## 4H-ZnS, initially P63mc
r2SCAN results
lowest optical-branch frequency at the BZ center (negative for an imaginary mode): 56.97 cm^-1
orientationally averaged electronic relative permittivity εr,∞: 5.409
directionally averaged long-wavelength refractive index: 2.326
double refraction (ne − no): 0.012
lab value: ZnS (phase not stated): electronic permittivity 5.1 (square of refractive index), refractive index 2.356 (Ag-activated); ZnS (wurtzite, P63mc): size of the birefringence 0.02

## InAlPSb in Pmm2, on the lattice of InGaPSb
PBE results
mean nearest-neighbor separation: 2.555 Å
mean distance between the aluminum site and the 4 closest atoms: 2.566 Å

## Ge2SeS in Pmc21, +1.2% biaxial strain in the (001) plane
rev-vdW-DF2 results
V/N: 22.7 A^3/atom

## ordered ZrSnTe1.5Se2.5, 2D sheet, using the Zr2Ti2Te3Se5 cell parameters
PBE results
vacuum work function: 4.98 eV

## ordered Ge0.2Si0.8 in #160, under biaxial strain of -1.5% in the (0001) plane
PET-MAD-S 1.6 (machine-learned potential) results
V/N: 20.2 A^3/atom

## KZnLuH6 in #156
r2SCAN results
remark: doubtful: it relaxed to a cell whose proportions differ from the given one's by over 8%
computed energy gap: 1.69 eV

## InTe in #12, using the InSe cell parameters
optB88-vdW results
remark: without LO-TO splitting
maximum zone-center phonon frequency (no LO-TO splitting): 209 cm^-1

## D022 NbPd3
PET-MAD-S 1.6 (machine-learned potential) results
V/N: 15.3 A^3/atom
lab value: volume 14.90 Å³/atom (diffraction)